Simulation summary

With GGA-PBEsol, we obtain for MoNiP₂ (P-3m1) (-0.8% biaxial strain in the (0001) plane) an a-axis lattice constant of 3.283 Å, a c-axis lattice parameter of 5.570 Å, a theoretical density of 6.917 g/cm^3, an average distance from each atom to its closest neighbor of 2.305 Å, a shortest Ni–neighbor distance in the first coordination shell of 2.253 Å and a largest Ni–ligand distance in the first coordination shell of 2.253 Å.
With GGA-PBEsol, we obtain for VNbO4 (P-421m) an a-axis lattice constant of 4.678 Å, a c-axis lattice parameter of 5.895 Å, a theoretical density of 5.350 g/cm^3 and an average distance from each atom to its closest neighbor of 1.964 Å.
With GGA-PBE, we obtain for CoCuNi (I4mm) an a-axis lattice constant of 2.508 Å, a c-axis lattice parameter of 10.78 Å, a theoretical density of 8.876 g/cm^3 and an average distance from each atom to its closest neighbor of 2.468 Å.
Calculations on VO₂ (vanadium dioxide) (Pmc2₁) with GGA-PBE (remark: not the ground state) yield an a-axis lattice constant of 2.987 Å, a lattice parameter b of 4.722 Å, a c-axis lattice parameter of 9.334 Å, a theoretical density of 4.185 g/cm^3, an average distance from each atom to its closest neighbor of 1.831 Å and a shortest V–neighbor distance in the first coordination shell of 1.787 Å. When VO2 (P21/c) is measured, the density is 4.65 g/cm³ (specific gravity).
With GGA-PBE, we obtain for GeSi₃ (Pm) an a-axis lattice constant of 6.781 Å, a lattice parameter b of 3.924 Å, a c-axis lattice parameter of 9.595 Å, a theoretical density of 3.061 g/cm^3, an average distance from each atom to its closest neighbor of 2.384 Å and a β (conventional cell) of 90.03 °.
Calculations on Ag₄In₂SbSn (Pmm2) (at 4.5 GPa) with GGA-PBE yield an a-axis lattice constant of 4.561 Å, a lattice parameter b of 6.010 Å, a c-axis lattice parameter of 6.179 Å, a theoretical density of 8.838 g/cm^3, an average distance from each atom to its closest neighbor of 2.905 Å and a shortest Sn–neighbor distance in the first coordination shell of 2.918 Å.
Calculations on 10H-zinc sulfide (at 3 GPa) with GGA-PBE yield an a-axis lattice constant of 3.798 Å, a c-axis lattice parameter of 31.04 Å, a theoretical density of 4.173 g/cm^3, an average distance from each atom to its closest neighbor of 2.326 Å, a shortest Zn–neighbor distance in the first coordination shell of 2.325 Å and a largest Zn–ligand distance in the first coordination shell of 2.330 Å. Experiment gives ZnS (hexagonal, P63mc) at ambient pressure a density of 4.09 g/cm³. Experiment gives ZnS (wurtzite 10H, P63mc) at ambient pressure a = 3.824, c = 31.2 Å.
With r²SCAN, we obtain for IrPt₆Rh (P-6m2) (-2.4% biaxial strain in the (0001) plane) an a-axis lattice constant of 5.333 Å, a c-axis lattice parameter of 4.767 Å, a theoretical density of 20.73 g/cm^3, an average distance from each atom to its closest neighbor of 2.656 Å, a shortest Rh–neighbor distance in the first coordination shell of 2.666 Å and a largest Rh–ligand distance in the first coordination shell of 2.835 Å.
Calculations on Ni5AuSn2 (Amm2) (-1.5% uniaxial strain along [010]) with GGA-PBEsol yield an a-axis lattice constant of 4.327 Å, a lattice parameter b of 5.399 Å, a c-axis lattice parameter of 9.164 Å, a theoretical density of 11.29 g/cm^3, an average distance from each atom to its closest neighbor of 2.572 Å and a shortest Ni–neighbor distance in the first coordination shell of 2.560 Å.
Calculations on Ag₂Cl₅Na₃ (C2/m) with GGA-PBE yield an a-axis lattice constant of 13.13 Å, a lattice parameter b of 4.027 Å, a c-axis lattice parameter of 9.791 Å, a theoretical density of 3.400 g/cm^3, an average distance from each atom to its closest neighbor of 2.815 Å and a β (conventional cell) of 119.3 °.
Calculations on Cr3Re3C (Fd-3m) with GGA-PBE yield an a-axis lattice constant of 11.08 Å.
With GGA-PBEsol, we obtain for GeSi₁₅ (Amm2) (-1.6% biaxial strain in the (010) plane) an a-axis lattice constant of 3.800 Å, a lattice parameter b of 7.792 Å, a c-axis lattice parameter of 21.43 Å, a theoretical density of 2.585 g/cm^3, an average distance from each atom to its closest neighbor of 2.335 Å and a shortest Si–neighbor distance in the first coordination shell of 2.330 Å.
Calculations on O₉Pb₃Ti₂Zr (Cm) with GGA-PBEsol yield an a-axis lattice constant of 10.11 Å, a lattice parameter b of 5.600 Å, a c-axis lattice parameter of 6.974 Å, a theoretical density of 8.024 g/cm^3, an average distance from each atom to its closest neighbor of 2.011 Å and a β (conventional cell) of 92.77 °.
Calculations on CdGdHgPt (F-43m) with GGA-PBE yield an a-axis lattice constant of 7.042 Å, a theoretical density of 12.66 g/cm^3, an average distance from each atom to its closest neighbor of 3.049 Å, a shortest Pt–neighbor distance in the first coordination shell of 3.049 Å and a largest Pt–ligand distance in the first coordination shell of 3.049 Å.
With r²SCAN, we obtain for K₂PO₃F (potassium monofluorophosphate) (Pnma) (+2.4% uniaxial strain along [100]) an a-axis lattice constant of 7.727 Å, a lattice parameter b of 5.904 Å, a c-axis lattice parameter of 10.00 Å, a theoretical density of 2.564 g/cm^3, an average distance from each atom to its closest neighbor of 1.867 Å and a shortest P–neighbor distance in the first coordination shell of 1.504 Å. When K2PO3F (Pnma) is measured, a = 7.543, b = 5.953, c = 10.16 Å (diffraction, on the paper's own axes).
With GGA-PBE, we obtain for CN₃Zr₄ (Cmmm) (-0.75% biaxial strain in the (001) plane) an a-axis lattice constant of 6.496 Å, a lattice parameter b of 9.179 Å, a c-axis lattice parameter of 3.288 Å, a theoretical density of 7.097 g/cm^3, an average distance from each atom to its closest neighbor of 2.291 Å and a shortest N–neighbor distance in the first coordination shell of 2.295 Å.
Calculations on Cs₂SiF₆ (cesium hexafluorosilicate) (Fm-3m) (at 2.5 GPa) with GGA-PBEsol yield an a-axis lattice constant of 8.556 Å, a theoretical density of 4.325 g/cm^3, an average distance from each atom to its closest neighbor of 2.013 Å, a shortest Cs–neighbor distance in the first coordination shell of 3.055 Å, a largest Cs–ligand distance in the first coordination shell of 3.055 Å and a ΔV/V of -9.155 %. When Cs2SiF6 (Fm-3m) at ambient pressure is measured, a = 8.89 Å.
With LDA, we obtain for a sheet of VS2 an a-axis lattice constant of 3.087 Å, an average distance from each atom to its closest neighbor of 2.307 Å and a thickness between the outermost atoms of 2.929 Å.
With GGA-PBEsol, we obtain for MoN₂V (P-3m1) an a-axis lattice constant of 2.780 Å, a c-axis lattice parameter of 5.443 Å, a theoretical density of 7.974 g/cm^3, an average distance from each atom to its closest neighbor of 2.079 Å, a shortest V–neighbor distance in the first coordination shell of 2.053 Å and a largest V–ligand distance in the first coordination shell of 2.053 Å.
With GGA-PBEsol, we obtain for AlGaP₂ (R3m) (-2.4% biaxial strain in the (0001) plane) an a-axis lattice constant of 3.765 Å, a c-axis lattice parameter of 38.26 Å, a theoretical density of 3.366 g/cm^3, an average distance from each atom to its closest neighbor of 2.327 Å, a shortest Ga–neighbor distance in the first coordination shell of 2.323 Å and a largest Ga–ligand distance in the first coordination shell of 2.352 Å.
With GGA-PBE, we obtain for beta-Si3N4 (P63/m) (+2.4% uniaxial strain along [0001]) an a-axis lattice constant of 7.628 Å, a c-axis lattice parameter of 2.996 Å, a theoretical density of 3.087 g/cm^3, an average distance from each atom to its closest neighbor of 1.744 Å, a shortest Si–neighbor distance in the first coordination shell of 1.742 Å and a largest Si–ligand distance in the first coordination shell of 1.766 Å. Measurements on unstrained Si3N4 (P63/m) find a density of 3.25 g/cm³ (ceramic, 298 K, hot-pressed commercial grade, NC 132). Measurements on unstrained Si3N4 (β, P63/m) find a = 7.608, c = 2.911 Å.
With GGA-PBEsol, we obtain for AgFeInPd (F-43m) an a-axis lattice constant of 6.335 Å, a theoretical density of 10.06 g/cm^3, an average distance from each atom to its closest neighbor of 2.743 Å, a shortest Ag–neighbor distance in the first coordination shell of 2.743 Å and a largest Ag–ligand distance in the first coordination shell of 2.743 Å.
Calculations on AlInN₄Sc₂ (R3m) (+1% biaxial strain in the (0001) plane) with GGA-PBEsol yield an a-axis lattice constant of 3.164 Å, a c-axis lattice parameter of 30.44 Å, a theoretical density of 5.431 g/cm^3, an average distance from each atom to its closest neighbor of 2.198 Å, a shortest Sc–neighbor distance in the first coordination shell of 2.217 Å and a largest Sc–ligand distance in the first coordination shell of 2.244 Å.
Calculations on CHf₂N₂Zr (Imm2) with r²SCAN yield an a-axis lattice constant of 3.238 Å, a lattice parameter b of 4.575 Å, a c-axis lattice parameter of 9.734 Å, a theoretical density of 11.25 g/cm^3 and an average distance from each atom to its closest neighbor of 2.262 Å.